According to r²SCAN, intermetallic ZrIrRhIn (No. 119) has an electrical resistivity at 300 K of 11.0 uOhm cm. At the PBEsol level, CrB-type CaSi (Cmcm) (-2% uniaxial strain along [100]) shows an electrical resistivity at 300 K of 28.6 uOhm cm. In the lab, unstrained CaSi (CrB type, Cmcm) shows a resistivity of 61.8 μΩ cm (300 K, four-point van der Pauw).